DFT results

crystal  symmetry  case  theory  remark  computed electronic band gap [eV]  lab value
TeO3  #167  +1.5% strain applied along the [0001] axis  LDA  -  1.13  unstrained TeO3 (VF3-type rhombohedral (phase I, beta-TeO3), R-3c): band gap = 3.25 eV (powder)
MgCd3S2Se2  R3m  -  HSE06  -  1.83  -
VRb2Cl3F  #71  +0.8% strain applied along the [001] axis  r2SCAN  not the ground state  1.33  -
InPS3  Immm  -  r2SCAN  -  1.70  -
Ti4CSb2N  P-3m1  -  LDA  -  0.00  -
AuMo  #67  lattice fixed to that of NbAu  LDA  -  0.00  -
B7AlN4P4  #156  -  HSE06  doubtful  0.44  -
Zn2CdSTe2  #119  -1.5% strain applied along the [001] axis  HSE06  -  1.76  -